{"formula": "Fe₂BP₃O₁₂", "sg": "P6₃/m, hexagonal", "xc": "r2SCAN+U", "volume [Å³/atom]": 11.6, "lab value": "volume 11.52 Å³/atom (293 K, diffraction)"}
{"formula": "NbBr₅ (niobium(V) bromide)", "sg": "P-1, triclinic", "xc": "rev-vdW-DF2", "volume [Å³/atom]": 30.7, "lab value": "volume 30.28 Å³/atom (215 K, diffraction)"}
{"formula": "TmPt3", "sg": "Pm-3m", "xc": "r2SCAN+D3", "volume [Å³/atom]": 16.4, "lab value": "volume 16.48 Å³/atom (diffraction)"}
{"formula": "Cd₄As₂Br₃", "sg": "Pa-3, cubic", "xc": "vdW-DF2", "volume [Å³/atom]": 32.3, "lab value": "volume 27.95 Å³/atom (150 K, diffraction)"}
{"formula": "pyrite-type manganese ditelluride", "xc": "LAK", "volume [Å³/atom]": 30.2, "lab value": "volume 27.89 Å³/atom (diffraction)"}
{"formula": "HgCr2S4", "sg": "Fd-3m", "xc": "BEEF-vdW", "volume [Å³/atom]": 20.2}
{"formula": "calcite-type magnesium carbonate", "case": "at the r²SCAN equilibrium geometry", "xc": "AFQMC", "remark": "in a supercell of 10 atoms, carried to the infinite crystal by the RPA", "volume [Å³/atom]": 9.3, "lab value": "volume 9.29 Å³/atom (diffraction)"}
{"formula": "MnP-type iridium monosilicide", "xc": "B3LYP", "volume [Å³/atom]": 14.7, "lab value": "volume 13.99 Å³/atom (diffraction)"}
{"formula": "CdSb-type zinc monoantimonide", "xc": "BLYP", "volume [Å³/atom]": 27.5, "lab value": "volume 24.41 Å³/atom (diffraction)"}
{"formula": "Mn₄Nb₂O₉", "sg": "P-3c1, trigonal", "xc": "DFT (LDA)", "volume [Å³/atom]": 10.7, "lab value": "volume 11.77 Å³/atom (diffraction)"}
{"formula": "CsLiSO₄ (lithium caesium sulphate)", "sg": "Pnma, orthorhombic", "xc": "r2SCAN+D3", "volume [Å³/atom]": 15.8, "lab value": "volume 16.19 Å³/atom (diffraction)"}
{"formula": "Heusler Cu₂MnIn", "xc": "r2SCAN+rVV10", "volume [Å³/atom]": 14.5, "lab value": "volume 14.80 Å³/atom (diffraction)"}